| crystal | symmetry | observed | functional | heat of formation [eV per atom] |
|---|---|---|---|---|
| Sc6S5 (scandium sulfide) | R-3m | - | DFT (r2SCAN) | -1.86 |
| Ni2O3 | R-3c | Ni2O3 (phase not stated): formation enthalpy -489.5 kJ/mol | r2SCAN+U | -0.94 |
| LaNi5Si2 (lanthanum nickel silicide) | Immm | - | DFT (r2SCAN) | -0.53 |
| tetragonal TlInTe2 | I4/mcm | - | DFT (r2SCAN) | -0.18 |
| GaOF | Pmn2_1 | - | hybrid DFT (HSE06) | -2.28 |
| Pt2Au | P-3m1 | - | revTPSS | 0.04 |
| Gd-Os-Ag compound Gd2OsAg | P4/mmm | - | DFT (r2SCAN) | -0.24 |
| Hf-Rh compound Hf2Rh | Fd-3m | formation enthalpy -201 kJ/mol, or -0.693 eV per atom (give or take 0.016) | r2SCAN+rVV10 | -0.63 |
| BiScTe3 | P21/m | - | r2SCAN+rVV10 | -0.83 |
| Ba-Sn compound Ba2Sn | Pnma | - | DFT (r2SCAN) | -0.77 |
| Sc4CoAs (scandium cobalt arsenide) | P4/nbm | - | DFT (r2SCAN) | -0.55 |
| Zr-Ni-Zn compound ZrNiZn5 | P4/mmm | - | DFT (r2SCAN) | -0.25 |
| Nb2Se (niobium selenide) | P4/nmm | - | r2SCAN+rVV10 | -0.63 |
| Ni3RhSi8 (nickel rhodium silicide) | Pm-3m | - | DFT (r2SCAN) | -0.41 |
| Ba2MgAsP | C2/m | - | DFT (r2SCAN) | -1.24 |
| Sc15PdGe32 (scandium palladium germanide) | Cm | - | DFT (r2SCAN) | -0.52 |